First-principles data

When A15 RhCr3 (+1% biaxial strain in the (001) plane) is calculated with r2SCAN-L, the mean atomic volume is 12.3 Å³ per atom. We ran HSE06 hybrid DFT on Ag2GeTe3 (space group Cmc2_1) (-4.5% biaxial strain in the (100) plane) and found that its theoretical minimum direct band gap is 0.807 eV, its strain energy per atom is 25.85 meV/atom and its avg. in-plane stress (+ = tension) is -2.630 GPa. We ran LAK on HfSn2SSe5 (space group P3m1) (remark: doubtful: it includes the strain energy of another functional's geometry) and found that its formation enthalpy is -0.76 eV/atom. We ran r2SCAN meta-GGA on Pt7Au2 (space group P-31m) (on the lattice of Ru2Pt7) and found that its C33 is 458.2 GPa, its C44 is 57.39 GPa, its ν (Hill average) is 0.401, its longitudinal wave speed cL in a polycrystal is 4.377 km s⁻¹, its vt (polycrystal) is 1.781 km s⁻¹ and its Debye temperature from elastic constants is 244.1 K. When Ni5ZrHf4 (space group P4/mmm) is calculated with DFT (PBEsol) (remark: doubtful), the density of states within about 0.2 eV of the Fermi energy is 0.905 states/eV per atom. When HgMn4O5 (space group I4/m) is calculated with DFT (PBEsol), the density of states within about 0.2 eV of the Fermi energy is 0.365 states/eV per atom, the spin polarization near the Fermi level is 75.87 % and the maximum local spin moment is 4.298 μB. We ran r2SCAN meta-GGA on In2AsSb (space group Cm) and found that its mean atomic volume is 31.8 Å³ per atom. When Ca2Si3O8 (space group C2/m) is calculated with r2SCAN meta-GGA, the mean atomic volume is 10.4 Å³ per atom. We ran r2SCAN meta-GGA on GaIn3Te3Se (space group Cm) (-0.75% uniaxial strain along [010]) and found that its distance from selenium to the furthest atom in its first coordination sphere is 2.993 Å and its average Poisson strain is 0.260 %. We ran r2SCAN meta-GGA on Mn4WZr (space group F-43m) and found that its formation enthalpy is 0.24 eV/atom. When NiFeCo2S6 (space group R3) (+1.5% uniaxial strain along [0001], other dimensions held) is calculated with SevenNet-l3i5 (machine-learned potential), the strain energy per atom is 1.180 meV/atom and the uniaxial stress σ (positive in tension) is 1.796 GPa. When HfSr2O4 (space group I4/mmm) (at 15 GPa) is calculated with HSE06 hybrid DFT, the theoretical minimum direct band gap is 5.447 eV. When SnGa2ZnO6 (space group R3) (+1% uniaxial strain along [11-20]) is calculated with DFT (PBEsol), the electron effective mass m* is 0.20 m_e. When UCaSi4 (space group I-4m2) is calculated with r2SCAN meta-GGA, the magnetic moment is 0.42 μ_B/atom. We ran AM05 on BiAgSrBa (space group F-43m) and found that its theoretical bandgap is 0.00 eV. When C18H8B2N4O4 (space group P-1) (at 1 GPa) is calculated with HSEsol (remark: doubtful), the hole eff. mass (directional harmonic avg.) is 0.976 m_e. When HfGaAlMgO6 (space group R3) is calculated with DD-r2SCANH, the theoretical minimum direct band gap is 7.740 eV. We ran DFT (PBEsol) on Al2GaIn3As6 (space group Cm) and found that its hole eff. mass (directional harmonic avg.) is 0.078 m_e, its Hill shear modulus is 32.88 GPa, its E_VRH is 84.21 GPa, its median energy of optical excitations is 3.437 eV and its ν (Hill average) is 0.280. When Hf3Pd (space group Pm-3n) is calculated with DFT-LDA (remark: doubtful: it includes the strain energy of another functional's geometry), the formation enthalpy is -0.29 eV/atom. When In2Mn (space group P4/mmm) is calculated with r2SCAN meta-GGA, the average nearest-neighbor distance ⟨dNN⟩ is 2.817 Å, the lattice parameter a is 4.759 Å, the unit-cell parameter c is 3.014 Å and the mean bond length between the In site and its 6 nearest neighbours is 2.882 Å. We ran DFT (PBEsol) on CuAg4Co3 (space group P2/m) and found that its mean atomic volume is 13.8 Å³ per atom. When CdCu2SiSe4 (space group I-42m) is calculated with PET-MAD-S 1.6+D3(BJ) (machine-learned potential), the Hill shear modulus is 23.54 GPa, the E_VRH is 63.18 GPa, the C11 is 87.66 GPa, the C12 is 60.66 GPa, the C13 is 56.46 GPa and the C33 is 79.08 GPa. As measured, unstrained AlCo2Ta (Fm-3m) has an ordered moment of 0.75 μB (for Co). We ran MVS on AlCo2Ta (space group Fm-3m) (+0.5% biaxial strain in the (001) plane) and found that its density of states within about 0.2 eV of the Fermi energy is 0.208 states/eV per atom, its ⟨vF⟩ is 4.477 10⁵ m/s, its spin polarization near the Fermi level is 98.74 % and its maximum local spin moment is 1.185 μB. When HfSiO4 (space group I41/amd) (+1% uniaxial strain along [001]) is calculated with r2SCAN meta-GGA (remark: doubtful: two programs disagree under PBEsol), the hole eff. mass (directional harmonic avg.) is 2.169 m_e. We ran N12 on AlNa2H5 (space group P4/mmm) and found that its total (electronic + ionic) dielectric constant is 10.9. When Li2SiF6 (space group P321) is calculated with PET-MAD-S 1.6 (machine-learned potential), the mean atomic volume is 9.6 Å³ per atom. We ran DFT (PBEsol) on Rh5Ge (space group C2/m) (+3% biaxial strain in the (001) plane, other dimensions held) and found that its density of states within about 0.2 eV of the Fermi energy is 1.298 states/eV per atom, its strain energy per atom is 41.68 meV/atom and its avg. in-plane stress (+ = tension) is 15.17 GPa. When Hg2Cd2MgS5 (space group R3m) is calculated with TASK, the theoretical minimum direct band gap is 1.497 eV. When Mo3SSe3Te2 (space group Cm) is calculated with MACE-MPA-0 (machine-learned potential) (remark: doubtful: it includes the strain energy of another functional's geometry), the formation enthalpy is -0.47 eV/atom. When PbGaAlBr6 (space group R3) is calculated with HSE06+D3(BJ), the theoretical bandgap is 3.60 eV. We ran DD-RSH-CAM on TiHfCa2O6 (space group P4/mbm) and found that its theoretical bandgap is 5.04 eV. When AgLaO3 (space group Pm-3m) (on the lattice of LaCuO3) is calculated with vdW-DF-cx, the density of states within about 0.2 eV of the Fermi energy is 0.147 states/eV per atom.